ordered PbS0.75Se0.25 [P4/mmm] | PET-OMat-S (machine-learned potential) | cell volume per atom: 27.9 A^3/atom
Li4OBr2 [I4/mmm] | PET-MAD-S 1.6 (machine-learned potential) | cell volume per atom: 15.1 A^3/atom
SrRuNi [Imma] | HSE06 | cell volume per atom: 17.9 A^3/atom
OsAlO4 [P2_1/c] | CHGNet 0.3.0 (machine-learned potential) | cell volume per atom: 10.2 A^3/atom
Ti3Ge [Cmcm] | mBEEF | cell volume per atom: 15.9 A^3/atom
beta-MoB [Cmcm], -0.5% biaxial strain in the (010) plane | LDA | cell volume per atom: 10.0 A^3/atom [observed: unstrained MoB (I41/amd): volume 10.23 Å³/atom (diffraction)]
SnZnS2 [R3m] | rev-vdW-DF2 | cell volume per atom: 24.6 A^3/atom
ZrGa2 [Cmcm] | PBEsol | cell volume per atom: 17.9 A^3/atom [observed: ZrGa2 (Cmmm): volume 17.69 Å³/atom (diffraction)]
MoF2Cl2 [P2/c], at 4.5 GPa | r2SCAN+rVV10 | cell volume per atom: 17.2 A^3/atom
BaLaPt4 [F-43m] | PBEsol | cell volume per atom: 19.9 A^3/atom
CdAlSiN3 [P2_1] | MS-B86bl | cell volume per atom: 11.5 A^3/atom
Ni2CuSn [I4/mmm], +2% biaxial strain in the (001) plane | PBEsol | cell volume per atom: 12.8 A^3/atom [observed: unstrained Ni2CuSn (Fm-3m): volume 13.05 Å³/atom (diffraction)]
Ca3AlO [Pm-3m] | MACE-MPA-0 (machine-learned potential) | cell volume per atom: 23.0 A^3/atom
AgSbF6 [R-3] | SevenNet-l3i5 (machine-learned potential) | cell volume per atom: 18.2 A^3/atom [observed: AgSbF6 (Ia-3): volume 14.93 Å³/atom (diffraction)]
AuInSn [P2/m] | PBEsol | cell volume per atom: 22.6 A^3/atom
SrPtAl2 [R3m] | PBEsol | cell volume per atom: 23.0 A^3/atom
MgZn2O3 [I4/mmm] | r2SCAN | cell volume per atom: 9.6 A^3/atom
Ni3SnN [Pm-3m], +3% biaxial strain in the (111) plane | HSE06 | cell volume per atom: 11.7 A^3/atom
AlTe [C2/m] | r2SCAN | cell volume per atom: 25.0 A^3/atom
SrAlGaS2Se2 [Ama2] | r2SCAN | cell volume per atom: 25.5 A^3/atom
PbSi5C6 [C222] | PBEsol | cell volume per atom: 11.4 A^3/atom
Pt2Mo-type VNi2 [Immm], +1% uniaxial strain along [001] | r2SCAN | cell volume per atom: 11.1 A^3/atom [observed: unstrained VNi2 (Immm): volume 11.57 Å³/atom (diffraction)]
SrCr2Sb2 [P-3m1] | r2SCAN | cell volume per atom: 28.2 A^3/atom
YZrIr2Al [I-4m2], +1.2% uniaxial strain along [001] | r2SCAN | cell volume per atom: 19.9 A^3/atom
VNb5N3 [Cm] | r2SCAN | cell volume per atom: 13.0 A^3/atom
Cs3RbAu2P2 [Pm] | r2SCAN+SOC | cell volume per atom: 34.3 A^3/atom
LiNbCoAl [F-43m] | LDA | cell volume per atom: 12.5 A^3/atom
Ba2CoGe [Cm] | PBEsol | cell volume per atom: 33.3 A^3/atom
CaSn2S3 [I4/mmm] | HSE06 | cell volume per atom: 24.2 A^3/atom
Zr4AgGa [I422], -1.6% uniaxial strain along [100] | HSE06 | cell volume per atom: 20.7 A^3/atom
CuAl2-type AgIn2 | WC | cell volume per atom: 22.3 A^3/atom [observed: volume 22.17 Å³/atom (diffraction)]
Hf3PtS3Se5 [P3m1] | rVV10 | cell volume per atom: 23.7 A^3/atom